Computed values

## LiSbS2 [Pmmm, no. 47], at 4 GPa
DFT-LDA results
V/N: 20.2 Å³ per atom

## CuBiO3 [R-3c, no. 167]
PBE+D3(BJ) results
V/N: 13.6 Å³ per atom

## wurtzite MgO [P63mc]
DFT (PBEsol) results
V/N: 11.9 Å³ per atom
measured: MgO (Fm-3m): volume = 9.34 Å³/atom (diffraction)

## SnSb2Te4 [R-3m]
DFT-LDA results
V/N: 31.2 Å³ per atom
measured: volume = 31.94 Å³/atom (diffraction)

## SnGeO4 [Pmn21, no. 31]
MACE-MPA-0+D3(BJ) (machine-learned potential) results
V/N: 11.0 Å³ per atom

## Ti2VWSi8 [C222, no. 21]
DFT (PBEsol) results
V/N: 13.4 Å³ per atom

## Ti8CN3 [P2/m, no. 10], at 6 GPa
DFT (PBEsol) results
V/N: 11.9 Å³ per atom

## PbZnTe2 [I4/mcm, no. 140], at 2 GPa
AM05 results
V/N: 26.8 Å³ per atom

## iron [Im-3m, no. 229]
DFT (PBEsol) results
V/N: 11.0 Å³ per atom
measured: volume = 11.84 Å³/atom (diffraction)

## ErMnCu4Sn [Pnma, no. 62]
DFT (PBE) results
V/N: 15.9 Å³ per atom

## ZrTa2WN4 [Cmmm, no. 65], at 3 GPa
WC results
V/N: 10.7 Å³ per atom

## HfPdSi [Pnma, no. 62]
DFT (PBEsol) results
V/N: 15.7 Å³ per atom
measured: volume = 16.05 Å³/atom (diffraction)

## YScAlInN4 [Cm]
PET-MAD-S 1.6 (machine-learned potential) results
V/N: 12.0 Å³ per atom

## fcc nickel
DFT (PBEsol) results
V/N: 10.4 Å³ per atom
measured: volume = 10.94 Å³/atom (293 K, diffraction)

## La2CrNiO6 [Fm-3m, no. 225]
MACE-MPA-0 (machine-learned potential) results
V/N: 11.9 Å³ per atom

## BST50 [Pm, no. 6], at 6 GPa
PBE+U results
remark: doubtful
V/N: 12.4 Å³ per atom

## AuSbH4 [Cmmm], at 4.5 GPa
PBE+D3(BJ) results
V/N: 10.8 Å³ per atom

## inverse perovskite Sr3SnO
DFT (PBE) results
V/N: 27.8 Å³ per atom

## WTiO4 [Pmn21, no. 31], ε_biax = +1% in the (001) plane
r2SCAN meta-GGA results
V/N: 10.9 Å³ per atom

## silver thiogallate [R3m, no. 160]
PW91 results
V/N: 19.6 Å³ per atom
measured: AgGaS2 (I-42d): volume = 21.30 Å³/atom (diffraction)

## Hf2Pb3C3Sn2 [R3m]
DFT-LDA results
V/N: 20.3 Å³ per atom

## InSbTe3 [Cm, no. 8], at 1 GPa
PBE+D3(BJ) results
V/N: 29.8 Å³ per atom

## In2AsSb [P-4m2]
r2SCAN meta-GGA results
V/N: 31.8 Å³ per atom

## ScB2P3 [Cmcm, no. 63]
DFT-LDA results
V/N: 13.5 Å³ per atom

## HfTa3C4 [Pm-3m, no. 221], ε_biax = +2% in the (111) plane
DFT (PBE) results
V/N: 11.8 Å³ per atom

## Hg6SSe5 [P3m1, no. 156]
Stillinger-Weber (force field) results
V/N: 27.6 Å³ per atom

## Ga3NO3 [R-3m, no. 166], [11-20] axis strained uniaxially by +1%
DFT (PBE) results
V/N: 10.8 Å³ per atom

## BAl3Sb4 [Pmm2, no. 25], at 1.5 GPa
CHGNet 0.3.0 (machine-learned potential) results
V/N: 24.7 Å³ per atom

## In2CO [P3m1, no. 156]
SevenNet-l3i5 (machine-learned potential) results
V/N: 16.8 Å³ per atom

## cubic magnesium stannide, at 2 GPa
DFT (PBE) results
V/N: 25.4 Å³ per atom
measured: Mg2Sn (Fm-3m) at ambient pressure: volume = 25.80 Å³/atom (diffraction)

## RuNi [R-3m, no. 166], ε_biax = +2% in the (0001) plane
optB88-vdW results
V/N: 12.9 Å³ per atom

## MgCu2O3 [P4mm, no. 99]
rev-vdW-DF2 results
V/N: 12.4 Å³ per atom
measured: MgCu2O3 (Pmmn): volume = 9.94 Å³/atom (diffraction)